Simulation summary

Within DFT-PBEsol, MgCdZnTe3 (Imm2) is found to have a maximum phonon frequency at Γ (simulation cell) of 273.8 cm⁻¹.
AgYS2 (P2_12_12_1, #19) was studied in DFT-HSE06, where its computed bandgap energy equals 2.56 eV.
Mg3ZnTi2O8 (R-3m) was studied in SevenNet-l3i5 (machine-learned potential) (remark: without LO-TO splitting), where its highest Γ-point phonon frequency equals 748 cm⁻¹.
Cu3Ir4 (R3, #146) was studied in DFT (LDA), where its N(E) within ~0.2 eV of EF equals 0.979 states/eV per atom.
α-alane (aluminium hydride) was studied in DD-PBE0, where its computed bandgap energy equals 3.95 eV. In experiments on it, the optical gap is 3.72 eV (powder, UV-vis diffuse reflectance absorption edge).
Within PET-OMAD-S (machine-learned potential), PtLi2Sb (F-43m, #216) is found to have a V/N of 15.5 Å3/atom.
Within DFT-r2SCAN, Li3Sb (trilithium antimonide) (Fm-3m, #225) is found to have a V/N of 17.4 Å3/atom. As measured, Li3Sb (Fm-3m) has a volume of 17.64 Å³/atom (diffraction).
Within MACE-MPA-0 (machine-learned potential), In2MgSeSTe2 (P1, #1) is found to have a V/N of 32.7 Å3/atom.
PbRhMnTi (F-43m, #216) was studied in DFT-r2SCAN, where its V/N equals 15.4 Å3/atom.
Within PET-OMat-S (machine-learned potential), Hg2Be3S4Se (R3m) (remark: without LO-TO splitting) is found to have a highest Γ-point phonon frequency of 596 cm⁻¹.
Within DFT-PBEsol, Cu3NiMg2 (R-3m, #166) is found to have a C33 of 200.7 GPa, a C44 of 49.59 GPa, a ν_VRH of 0.296, a longitudinal wave speed cL in a polycrystal of 5.522 km/s, an isotropic aggregate VS of 2.974 km/s and a θD from elastic constants of 414.2 K.
BiMgCa2As (Cmc2_1, #36) was studied in DFT-PBEsol, where its directional harmonic mean hole mass ⟨1/mh*⟩⁻¹ equals 0.214 m_0, its Voigt–Reuss–Hill shear modulus equals 26.77 GPa, its Young's modulus (Voigt–Reuss–Hill average) equals 65.90 GPa, its ν_VRH equals 0.231 and its longitudinal wave speed cL in a polycrystal equals 4.005 km/s.
CdAlBiTe (Cm) was studied in DFT-PBEsol, where its computed bandgap energy equals 0.00 eV.
Ti2Ni (I4/mmm) was studied in DFT-r2SCAN, where its unit-cell edge length a equals 2.992 Å, its unit-cell edge length c equals 9.680 Å, its theoretical density equals 5.919 g/cm³, its mean nearest-neighbour distance equals 2.605 Å, its shortest Ti nearest-neighbour distance equals 2.605 Å and its longest Ti bond length in the first coordination shell equals 3.320 Å.
Within DFT (LDA), Ga2V3HfN2 (P3m1, #156) (remark: doubtful: it includes the strain energy of another functional's geometry) is found to have a formation energy of -1.04 eV/atom.
HfCaSb2 (R3m, #160) was studied in DFT-HSE06, where its N(E) within ~0.2 eV of EF equals 0.192 states/eV per atom and its average Fermi velocity equals 5.552 10⁵ m/s.
Pd (palladium) was studied in MS2, where its N(E) within ~0.2 eV of EF equals 2.087 states/eV per atom and its average Fermi velocity equals 2.997 10⁵ m/s.
Pt6CoFe2Hf3 (C2/m, #12) was studied in MACE-MPA-0 (machine-learned potential), where its bulk elastic modulus equals 236 GPa.
Within vdW-DF, HfGeO4 (hafnium germanate) (I-4m2, #119) is found to have a V/N of 13.2 Å3/atom. Experimentally, HfGeO4 (I41/a) has a volume of 10.34 Å³/atom (diffraction).
TaAl2 (Cmmm) was studied in SevenNet-l3i5 (machine-learned potential) (remark: without LO-TO splitting), where its highest Γ-point phonon frequency equals 355 cm⁻¹.
Sr3CdIn2 (P4/mmm) was studied in DFT-PBEsol, where its V/N equals 31.9 Å3/atom.
Within PET-MAD-S 1.6 (machine-learned potential), Ga2InP2As (I-4m2, #119) is found to have a Voigt–Reuss–Hill shear modulus of 38.85 GPa, a Young's modulus (Voigt–Reuss–Hill average) of 97.73 GPa, a C11 of 126.0 GPa, a C12 of 24.56 GPa, a C13 of 50.18 GPa and a C33 of 103.7 GPa.
Au2Cu (C2/m, #12) was studied in DFT-PBEsol, where its min. optical phonon freq. at Γ (imag. as negative) equals 54.87 cm⁻¹.
Na2ClBr (R-3m, #166) was studied in PBEsol+D3(BJ), where its computed lowest direct band-gap energy E_dir equals 4.351 eV.